| Formula | Space group | Case | observed | Method | Volume [Å³/atom] |
|---|---|---|---|---|---|
| BaSc₂S₄O₁₂ | P-1 | - | - | r²SCAN | 14.9 |
| Ba₂Cu₂PAs | P-6m2 | - | - | r²SCAN | 24.2 |
| ordered Hf₀.₅Zr₀.₅Se₅ | Amm2 | -1.2% isotropic strain within the (001) plane | - | optPBE-vdW | 26.9 |
| C₁₆H₈F₆O₆S₂ | P-1 | - | volume 11.34 Å³/atom (100 K, diffraction) | PET-OMAD-S+D3(BJ) (machine-learned potential) | 11.3 |
| Ru4RhNi | P3m1 | at 2.5 GPa | - | r²SCAN | 13.0 |
| SnBe₃S₃Se | Pmm2 | - | - | GGA-PBEsol | 18.2 |
| Mn₂GeI₆ | P-31m | - | - | rev-vdW-DF2 | 33.8 |
| Sc2CoGa2 | Amm2 | - | - | MACE-MPA-0 (machine-learned potential) | 17.1 |
| Ti₂RhCu₃Al₂ | P3m1 | - | - | r²SCAN | 14.3 |
| Mg₂Hf₂SbAs | Cmcm | +1% isotropic strain within the (001) plane | - | r²SCAN | 21.9 |
| Yb₃Ag₂HgGe₃ | Imm2 | - | - | GGA-PBEsol | 20.4 |
| Cu₂P₂O₇ (copper pyrophosphate) | P2₁/c | - | Cu2P2O7 (C2/m): volume 10.91 Å³/atom (diffraction) | GGA-PBEsol | 10.9 |
| Ba2ZrS2Te2 | I4/mmm | +1.5% uniaxial strain along [001] | - | GGA-PBEsol | 30.8 |
| Ir₅CuAl₄ | P4/mmm | -0.5% isotropic strain within the (001) plane | - | GGA-PBEsol | 13.2 |
| NbV2S2Se4 | P3m1 | no spin | - | rev-vdW-DF2 | 20.1 |
| Cu₈GaGe₂ | Immm | - | - | r²SCAN | 12.9 |
| WMo₂Ni₂ | I4mm | -2.4% [001] uniaxial strain | - | PET-MAD-S 1.6 (machine-learned potential) | 13.5 |
| Cr2GaC MAX phase | P63/mmc | - | - | GGA-PBEsol | 10.7 |
| MgGeO₃ (magnesium metagermanate) | P2₁/m | pressurized to 3 GPa | MgGeO3 (C2/c) at ambient pressure: volume 10.88 Å³/atom (293 K, diffraction) | HSE06+D3 | 11.5 |
| 2H-gallium antimonide | - | - | - | AM05 | 29.2 |
| BaRuPF | P4/nmm | - | - | PET-MAD-S 1.6 (machine-learned potential) | 19.6 |
| YFe₂NiGa₄ | R-3m | - | - | HSE03 | 16.3 |
| W₃Al | P4/mmm | - | - | r²SCAN | 15.6 |
| Sc₂Fe₄SiGeC₂ | Amm2 | - | - | r2SCAN+rVV10 | 12.2 |
| NpF₃ (neptunium trifluoride) | P6₃/m | - | - | SevenNet-0+D3(BJ) (machine-learned potential) | 15.5 |
| Ga₃Al₅P₇As | R3m | - | - | GGA-PBEsol | 20.6 |
| Ta₇Mo | I4/mmm | +0.5% isotropic strain within the (001) plane | - | PET-OMat-S (machine-learned potential) | 18.0 |
| In₂Ga₂SbTe₃ | Imm2 | - | - | PET-OMat-S (machine-learned potential) | 28.2 |
| SrPtS₂O | Cmcm | - | - | r²SCAN | 19.8 |
| SrMgCdSi2 | P42/mmc | - | - | TM | 21.8 |
| InBi₄Se₇ | P-3m1 | +2% isotropic strain within the (0001) plane | - | rVV10 | 29.9 |
| WS₂ (tungsten disulfide) | R-3m | - | WS2 (R3m): volume 17.74 Å³/atom (diffraction) | rev-vdW-DF2 | 17.7 |